[MACE-MPA-0 (machine-learned potential)] SnPbGe₂Si₁₆ (Pm, No. 6): volume = 22.3 Å³ per atom
[revTPSS] tin(IV) sulfide(001) surface (Fd3̄m, No. 227), 5.2 Å thick layer: computed smallest direct gap = 1.605 eV [observed: bulk SnS2 (P-3m1): smallest direct gap 2.88 eV (optical measurement)]
[DFT (PBEsol)] MoNiP₂ (P3̄m1, No. 164), neutral Ni antisite on the Mo site (Ni_Mo), biaxial ε_∥ = +0.8%, (0001) plane in the ordered lattice's basis, cell size 36 atoms, μ_i at pure-element values: formation energy = 1.22 eV
[DFT (PBEsol)] Ag3Au (P-3m1): volume = 16.9 Å³ per atom
[DFT (PBE)] cadmium chromium sulfide (I4₁/amd, No. 141), Au replacing Cd (Au_Cd), 1 out of 4: net spin moment of the cell = 23 μB, largest spin moment on one atom = 2.889 μB
[DFT (PBEsol)] Hf₂Zr₂C₃N (R3̄m, No. 166): formation energy = -1.26 eV per atom
[PW91] Mg₂SSe(112̄0) surface (P3m1, No. 156), 8.3 Å thick layer (remark: doubtful: it includes the strain energy of another functional's geometry): surface energy = 0.45 J/m²
[DFT (PBEsol)] Na₂PdC₂ (P3̄m1, No. 164), at a (0001) biaxial strain of -2%, indices referred to the ordered structure's axes: computed widest gap near the Fermi level = 0.728 eV, computed gap between filled and empty levels = 0.728 eV [observed: unstrained Na2PdC2 (P-3m1): smallest direct gap 2.09 eV (powder, diffuse reflectance)]